DFT results

| formula | symmetry | method | mean atomic volume [Å³/atom] | lab value |
|---|---|---|---|---|
| RbPSe6 | Pca21 | optB88-vdW | 29.0 | volume 28.92 Å³/atom (293 K, diffraction) |